Calculated properties

crystal	space group	observed	functional	B$_0$ [GPa]
Al5P3Se3	Pmm2	-	DFT (PBEsol)	57
LaGaSeS	Pm, monoclinic	-	DFT (PBEsol)	68
Ca4Po3Te	Pm-3m	-	DFT (PBEsol)	37
B2 YCu	-	bulk modulus = 70.5 GPa (single crystal, from single-crystal elastic constants)	PET-OMAD-S (machine-learned potential)	72